formula & space group & case & method & remark & result & observed \\
\hline
Sn$_5$Se$_4$ & No. 14 & interstitial Fe atom (Fe$_{\mathrm{i}}$) & the study of a defect (r2SCAN+rVV10, against HSE06's band edges) & - & defect formation energy at mid-gap under the most favorable growth conditions 1.02 eV; formation energy of the interstitial with the Fermi level at midgap, referenced to the pure element 1.02 eV & - \\
Bi15Zr16AsO56 & R-3m & - & DFT (r2SCAN) & - & V/N 14.3 A^3/atom & - \\
wurtz-stannite Ag$_2$CdSiS$_4$ & - & - & hybrid DFT (HSE06) & - & calculated E$_{gap}$ 2.23 eV & band gap 2.56 eV (powder, diffuse reflectance) \\
Na$_2$Sn$_2$Se$_3$ & No. 199 & - & hybrid DFT (HSE06) & - & calculated E$_{gap}$ 1.27 eV & - \\
Bi$_7$Cu$_{16}$O$_{28}$(PO$_4$) & No. 5 & - & r2SCAN+U & - & site magnetic moment (max.) 0.63 Bohr magnetons; spontaneous magnetization 0.00 T & - \\
Ta$_5$Ge$_3$(310) surface & No. 140 & - & DFT (r2SCAN) & - & WF 4.45 eV & - \\
MnIn$_{31}$P$_{32}$ & No. 215 & - & DFT (r2SCAN) & - & volumetric mass density 4.67 g/cc; energy above the convex hull of competing phases 17 meV atom⁻¹; cohesive energy 3.27 eV atom⁻¹; DOS(E$_F$) 0.13 per eV per atom & - \\
AgZn$_2$O(BO$_3$) & No. 14 & element: O & DFT (r2SCAN) & - & surface oxygen vacancy formation energy 3.04 eV & - \\
Ti$_5$Si$_3$ & No. 193 & - & DFT (r2SCAN) & - & heat of formation -0.80 eV atom⁻¹ & formation enthalpy -580 kJ/mol (Mn5Si3 type, 298 K) \\
Lu$_8$Y$_7$VO$_{24}$ & No. 164 & - & r2SCAN0 & - & volumetric mass density 7.17 g/cc; energy above the convex hull of competing phases 130 meV atom⁻¹ & - \\
wurtzite GaN & - & Zn atom occupying a Ga lattice site (ZnGa) & r2SCAN, against HSE06's band edges & - & trap depth of the deepest defect level, relative to the nearest band edge 0.56 eV; dopant acceptor ionisation energy from the valence-band edge 0.56 eV & - \\
Ra$_3$Sb$_2$O & No. 63 & - & r2SCAN+rVV10 & - & heat of formation -1.52 eV atom⁻¹ & - \\
Ba$_4$Lu$_6$O$_{13}$ & No. 45 & - & hybrid DFT (HSE06) & - & electron complexity factor (HSE06) 1; HSE06 conduction-band effective mass in the light-mass direction 0.43 m0; m$_e$* (HSE06, heaviest direction) 0.61 m0; minimum vertical separation between the two lowest conduction bands near the CBM (HSE06) 0.98 eV; assured electron Fermi-surface complexity factor N$_v$*K* at the HSE06 level 1; assured HSE06 electron DOS effective mass 0.49 m0 & - \\
CaAl2Sb2O7 & R32 & - & DFT (r2SCAN) & - & heat of formation -2.51 eV atom⁻¹ & - \\
layered perovskite Sr$_2$RuO$_4$ & - & - & DFT (r2SCAN) & the magnetic order is undecided & site magnetic moment (max.) 1.09 Bohr magnetons; spontaneous magnetization 0.24 T; modulus of the electron spin polarization P(E$_F$) 99 %; lowest energy among non-FM spin configurations, referenced to FM 2 meV per magnetic atom & - \\
Ag$_2$GeSeS$_2$ & No. 36 & - & DFT (r2SCAN) & - & volumetric mass density 5.07 g/cc; energy above the convex hull of competing phases 9 meV atom⁻¹; cohesive energy 3.29 eV atom⁻¹ & - \\